Simulation summary

Experimentally, Lu2Pd2Pb (P4/mbm) has a volume of 21.07 Å³/atom (diffraction).
Task: estimate the PET-OMat-S (machine-learned potential) result for Lu<sub>2</sub>Pd<sub>2</sub>Pb intermetallic (space group P4/mbm).
Answer: volume 21.7 A^3/atom

Task: estimate the r²SCAN result for CuPt-ordered GaAlAs<sub>2</sub> (space group R3m).
Answer: volume 22.8 A^3/atom

As measured, HfSiS (P4/nmm) has a volume of 16.52 Å³/atom (diffraction).
Task: estimate the GGA-PBEsol result for HfSiS (space group P4/nmm).
Answer: volume 16.3 A^3/atom

Task: estimate the GGA-PBE result for the magnesium cadmium sulfide MgCd<sub>3</sub>S<sub>4</sub> (space group Pm-3m).
Answer: volume 20.2 A^3/atom

Task: estimate the PBE+D3(BJ) result for the cadmium zinc sulfide CdZnS<sub>2</sub> (space group R3m).
Answer: volume 22.6 A^3/atom

Q: What does PET-OMat-S (machine-learned potential) give for MnFe<sub>2</sub>Ni intermetallic (space group P4/mmm)?
A: The volume is 11.1 A^3/atom.

In the lab, Ca (Fm-3m) shows a volume of 43.34 Å³/atom (diffraction).
Q: What does r²SCAN give for hcp calcium (space group P6<sub>3</sub>/mmc)?
A: The volume is 43.4 A^3/atom.

Task: estimate the LDA result for Si<sub>5</sub>GeC<sub>2</sub> (space group P-42m).
Answer: volume 14.4 A^3/atom

Q: What does GGA-PBEsol give for Ta3Zr2NbN3 (space group Cm)?
A: The volume is 13.8 A^3/atom.

Task: estimate the PBE+D3(BJ) result for NbMoS4 (space group Cm).
Answer: volume 17.6 A^3/atom

Task: estimate the r²SCAN result for Ge4Si3C (space group P3m1).
Answer: volume 18.9 A^3/atom

Task: estimate the GGA-PBEsol result for the scandium aluminum nitride ScAlN<sub>2</sub> (space group R-3m).
Answer: volume 9.8 A^3/atom